- Y2S3 in R-3c: PBEsol, quasi-harmonic to first order αL (directional mean, 300 K, PBEsol) 5.9 10⁻⁶/K, linear thermal expansivity α averaged from 300 K to 1000 K using the PBEsol functional 6.4 10⁻⁶/K, average Grüneisen parameter at 300 K (PBEsol) 0.84
- hexagonal ReB₂: PBEsol, quasi-harmonic to first order αL (directional mean, 300 K, PBEsol) 3.8 10⁻⁶/K, linear thermal expansivity α averaged from 300 K to 1000 K using the PBEsol functional 5.3 10⁻⁶/K, average Grüneisen parameter at 300 K (PBEsol) 1.36; vs expt.: linear thermal expansion coefficient 4.8 10⁻⁶/K (along c, 300 K, high-temperature X-ray powder diffraction)
- rhombohedral ZnSnB₂O₆ in R3̄, No. 148: PBEsol, quasi-harmonic to first order αL (directional mean, 300 K, PBEsol) 7.0 10⁻⁶/K, linear thermal expansivity α averaged from 300 K to 1000 K using the PBEsol functional 8.4 10⁻⁶/K, average Grüneisen parameter at 300 K (PBEsol) 1.14
- tetragonal Bi₂CdSr in I4/mmm, No. 139: PBEsol, quasi-harmonic to first order αL (directional mean, 300 K, PBEsol) 19.5 10⁻⁶/K, average Grüneisen parameter at 300 K (PBEsol) 1.40
- orthorhombic Zn₃PdMgPr in Amm2, No. 38: PBEsol, quasi-harmonic to first order αL (directional mean, 300 K, PBEsol) 16.6 10⁻⁶/K, linear thermal expansivity α averaged from 300 K to 1000 K using the PBEsol functional 17.3 10⁻⁶/K, average Grüneisen parameter at 300 K (PBEsol) 1.86, PBEsol temperature derivative of pressure at constant volume at 300 K 4.09 MPa/K
- CeCo12B6 in R-3m: PBEsol, quasi-harmonic to first order αL (directional mean, 300 K, PBEsol) 6.9 10⁻⁶/K, linear thermal expansivity α averaged from 300 K to 1000 K using the PBEsol functional 8.1 10⁻⁶/K, average Grüneisen parameter at 300 K (PBEsol) 1.35, PBEsol temperature derivative of pressure at constant volume at 300 K 4.78 MPa/K
- cubic Ru₄SrAs₁₂ in Im3̄, No. 204: PBEsol, quasi-harmonic to first order αL (directional mean, 300 K, PBEsol) 8.6 10⁻⁶/K, linear thermal expansivity α averaged from 300 K to 1000 K using the PBEsol functional 9.3 10⁻⁶/K, average Grüneisen parameter at 300 K (PBEsol) 1.58, PBEsol temperature derivative of pressure at constant volume at 300 K 3.41 MPa/K
- cubic Tl₆Tm in Fm3̄m, No. 225: PBEsol, quasi-harmonic to first order αL (directional mean, 300 K, PBEsol) 19.9 10⁻⁶/K, average Grüneisen parameter at 300 K (PBEsol) 1.73, PBEsol temperature derivative of pressure at constant volume at 300 K 2.53 MPa/K
- ZrNbSi in I4/mmm: PBEsol, quasi-harmonic to first order αL (directional mean, 300 K, PBEsol) 6.6 10⁻⁶/K, linear thermal expansivity α averaged from 300 K to 1000 K using the PBEsol functional 7.2 10⁻⁶/K, average Grüneisen parameter at 300 K (PBEsol) 1.47, PBEsol temperature derivative of pressure at constant volume at 300 K 3.12 MPa/K, coefficient of linear thermal expansion parallel to the a axis at 300 K calculated with PBEsol 7.3 10⁻⁶/K, axial thermal expansivity in the b direction at 300 K from DFT-PBEsol 7.3 10⁻⁶/K
- tetragonal Ag₃Ba₂Ge₅ in P4̄m2, No. 115: PBEsol, quasi-harmonic to first order αL (directional mean, 300 K, PBEsol) 17.3 10⁻⁶/K, linear thermal expansivity α averaged from 300 K to 1000 K using the PBEsol functional 17.8 10⁻⁶/K, average Grüneisen parameter at 300 K (PBEsol) 1.84, PBEsol temperature derivative of pressure at constant volume at 300 K 3.35 MPa/K